First-principles data

At the rev-vdW-DF2 level, a 2D form of 1T-CoTe2 (thickness 1 layer) shows a work function of 5.12 eV.
At the rev-vdW-DF2 level, B6N3AsP2 (P31m) shows a hole mass (harmonic mean over directions) of 0.375 m_e.
At the DFT-LDA level, the (1 0 0) face of Al5PAs4 (I-4) (t_film = 13.4 Å) (remark: doubtful: it includes the strain energy of another functional's geometry) shows a surface energy of 1.54 J/m2.
According to DFT (PBE), the (0 0 1) face of Nb (t_film = 13.2 Å) has a mean distance to the nearest neighbour of 2.791 Å, a distance between the film's outermost nuclei of 11.15 Å and a shortest distance between two atoms of 2.742 Å.
According to DFT (PBEsol), rock-salt ZnO (Fm-3m) has a highest zone-centre vibration of the computed cell of 454.6 cm⁻¹.
At the PET-OMat-S (machine-learned potential) level, SnGe4STe4 (R3m) shows an energy of formation of -0.16 eV/atom.
According to DFT (PBE), In substituting for Si (site 1 of 2) in Sn2GeSi3N8 (C2) (1 in 6) (remark: doubtful) has a substitution energy of 4.38 eV.
At the HSE06+D3(BJ)-ATM level, a 2D form of W4MoS10 (Cm) (thickness 1 layer) shows a calculated band gap of 2.44 eV.
As measured, bulk CoGe (P213) has a band gap of 0 eV (metallic, no gap). According to DFT (PBEsol), the (0 0 1) face of B20 CoGe (P213) (t_film = 9.2 Å) has a calculated band gap of 0.00 eV.
At the DFT (PBE) level, the (010) surface of Al4P3As (Cm) (5.9 Å film) shows an electron affinity of 5.15 eV.
According to DFT-LDA, the (1 0 0) face of YRh2Si2 (I4/mmm) (t_film = 6.0 Å) has a density of states within about 0.2 eV of the Fermi level of 0.637 states/eV per atom.
According to DFT (PBEsol), a (100) film of TiO2 (about 14 Å thick, with Se for the outermost O) has a work function of 5.53 eV.
Measurements on MgTiO3 (R-3) find a formation enthalpy of -1573 kJ/mol (geikielite, rhombohedral, 298 K). At the DFT-LDA level, geikielite (MgTiO3) (R-3) (remark: doubtful: it includes the strain energy of another functional's geometry) shows an energy of formation of -3.30 eV/atom.
At the PET-OMAD-S (machine-learned potential) level, TiMoN2 (P-3m1) shows a lowest optical phonon at the zone centre (negative if imaginary) of 202.7 cm⁻¹.
According to DFT-LDA, Ga3AsP2O12 (C2) has a volume of 12.5 Å³/atom.
According to DFT (PBEsol), GeZnSnO4 (Imma) has an energy of formation of -1.32 eV/atom.
At the DFT (PBEsol) level, Mg2SnZnO4 (P4/mmm) shows a density of states within about 0.4 eV of the Fermi level of 0.118 states/eV per atom.
According to DFT (r2SCAN), the (0 1 0) face of cotunnite-type PbF2 (t_film = 7.7 Å) has an ionization energy of 6.85 eV.
According to DFT (PBEsol), the (11-20) face of Al2NP (P3m1) (t_film = 3.5 Å) has an electron affinity of 3.18 eV.
According to DFT (PBE), the (0 1 0) face of W2MoGeSi5 (Cm) (t_film = 9.2 Å) has a work function of 4.34 eV.
At the PET-OMat-S (machine-learned potential) level, neutral Ge_Si (next to 3 Ge, 2 Si and 5 W) in WGeSi (Fmm2) (27-atom supercell, referenced to the pure elements) shows a defect formation energy of 0.58 eV.
According to PET-OMat-S (machine-learned potential), the (10-10) face of WAl5 (P6322) (t_film = 8.4 Å) has a surface energy of 1.99 J/m2.
At the PBE+D3(BJ) level, Al5Ga3P7Sb (Cm) shows an energy of formation of -0.42 eV/atom.
Experiment gives SiC (P63mc) a band gap of 2.86 eV (8H, indirect, exciton gap). According to hybrid DFT (HSE06), 8H-SiC has a calculated widest gap near the Fermi level of 2.681 eV and a calculated gap between filled and empty levels of 2.681 eV.
At the optB88-vdW level, the (1 0 0) face of α-ZrSi (Pnma) (t_film = 3.5 Å) shows a density of states within about 0.2 eV of the Fermi level of 0.922 states/eV per atom.
At the DFT (PBE) level, the (11-20) face of Hf4C3N (R-3m) (t_film = 4.9 Å) shows a work function of 3.51 eV.
According to DFT (PBEsol), PdPt3Ge2Si2 (Pm) (remark: doubtful: it includes the strain energy of another functional's geometry) has an energy of formation of -0.55 eV/atom.
According to PBEsol+D3, neutral Si_P (site 1 of 3) in a sheet of SiP (36-atom simulation cell) has a net spin moment of the cell of 1 μB and a largest spin moment on one atom of 0.576 μB.
At the PET-OMAD-S (machine-learned potential) level, Sn_Mo (site 1 of 2) in MoN (P63/mmc) (1 in every 16 substituted) shows a substitution energy of 3.85 eV.
According to DFT (PBE), the (1 1 0) face of KTlI2 (P4/mmm) (t_film = 6.1 Å) has a calculated band gap of 2.77 eV.
Experimentally, InAs (wurtzite, P63mc) has a band gap of 0.48 eV (nanostructure, 10 K, polarized photocurrent spectroscopy). According to DFT (PBEsol), the (10-10) face of wurtzite InAs (P63mc) (t_film = 14.9 Å) has a calculated smallest direct gap of 0.406 eV.
At the LDA (VWN) level, a 2D form of NbSSe (R3m) (N = 2 layers) shows a density of states within about 0.2 eV of the Fermi level of 0.897 states/eV per atom.